DFT results

Calculations on ordered Ge0.5Si0.5C in No. 160 with PBEsol (remark: without LO-TO splitting) yield a top optical phonon of 927 cm⁻¹.
With PBEsol, we obtain for GaAl2N3 in No. 44 (+0.75% uniaxial strain parallel to [001]) an energy relative to the unstrained cell of 0.319 meV/atom and a uniaxial stress, positive in tension of 1.324 GPa.
Calculations on Al2InGa2As5 in Cm (+2.4% biaxial strain in the (010) plane, other dimensions held) with PET-OMAD-S+D3(BJ) (machine-learned potential) (remark: without LO-TO splitting) yield a top optical phonon of 341 cm⁻¹.
With HSE06, we obtain for MgAu2Al in No. 8 a theoretical band gap of 0.00 eV.
With HSE06, we obtain for CaIn2P2 in R-3m a theoretical band gap of 1.09 eV.
Calculations on SrPdZn2In in No. 44 with LDA (remark: doubtful: it includes the strain energy of another functional's geometry) yield an energy of formation of -0.40 eV per atom.
Calculations on AgZn2AlTe4 in No. 121 (at 1.5 GPa) with HSE06 (remark: without LO-TO splitting) yield a top optical phonon of 326 cm⁻¹.
With HSE06, we obtain for LaZn4 in No. 139 an energy of formation of -0.30 eV per atom. When LaZn4 (Cmcm) is measured, the formation enthalpy is -162 kJ/mol, or -0.336 eV per atom (give or take 0.031, at 298 K, by solution calorimetry in tin).
Calculations on YCu2Ga3 in No. 191 with HSEsol yield a density of states within about 0.2 eV of the Fermi level of 0.225 states/eV per atom.
Calculations on Li2CdSnS4 in No. 121 (-1.5% isotropic strain within the (001) plane) with HSE06 yield a theoretical band gap of 3.03 eV. When unstrained Li2CdSnS4 (orthorhombic, Pmn21) is measured, the band gap is 3.26 eV.
With HSE06, we obtain for BaHfN2 in No. 122 (lattice parameters set to BaTiN2 values) a theoretical band gap of 3.29 eV. Experiment gives unstrained BaHfN2 (P4/nmm) a band gap of 2.17 eV (polycrystal, optical absorption edge).
Calculations on Ca3AgGa2 in No. 123 with HSE06 yield a density of states within about 0.2 eV of the Fermi level of 0.414 states/eV per atom.